Calculated properties

Within HSE06 hybrid DFT, M-type lutetium tantalate (C2/c) is found to have a mean nearest-neighbour (NN) distance of tantalum for a coordination number of 4 of 1.900 Å.

Within r2SCAN meta-GGA, LaYN2 (P4/mmm) (3 + 3 superlattice) is found to have a cell volume per atom of 17 Å³/atom.

Within r2SCAN meta-GGA, LaZrCo2SiGe (P2/c) (2 + 2 superlattice) is found to have a density of 6.931 g/cm3, a ⟨dNN⟩ of 2.546 Å, a cell length a of 7.193 Å, a cell length b of 8.324 Å, a unit-cell parameter c of 7.183 Å and a ∠(a, c) of the conventional cell of 90.39 °.

rock-salt InN (Fm-3m) was studied in rev-vdW-DF2, where its cell volume per atom equals 13 Å³/atom. As measured, InN (P63mc) has a volume of 15.39 Å³/atom (diffraction).

Within PET-OMat-S (machine-learned potential), Y2MnRh2 (Immm) is found to have a bulk modulus B0 of 87 GPa.

Within SevenNet-0 (machine-learned potential), ordered Al0.5Ga0.5Te (P4/nmm) (2 + 2 superlattice) (remark: doubtful: it relaxed to a cell whose proportions differ from the given one's by over 8%) is found to have a cell volume per atom of 27 Å³/atom.

CuInSeS (Pmm2) (1 + 1 superlattice) was studied in r2SCAN meta-GGA, where its cell volume per atom equals 23 Å³/atom.

W2IrPt (Pmm2) (3 + 3 superlattice) was studied in r2SCAN meta-GGA, where its calculated bandgap equals 0.0 eV.

Within DFT (PBEsol), ordered Hf0.5Zr0.5NiAuSi2 (P-4m2) (1 + 1 superlattice) is found to have a cell volume per atom of 15 Å³/atom.

Ba3PtPd4Au4 (C2/m) (1 + 1 superlattice) was studied in r2SCAN meta-GGA, where its cell volume per atom equals 22 Å³/atom.

Ti3Te (Cmcm) was studied in HSE06 hybrid DFT, where its heat of formation equals -0.4 eV/atom.

Within DFT (PBEsol), PdPtAuZn (P4/mmm) (2 + 2 superlattice) is found to have a cell volume per atom of 15 Å³/atom.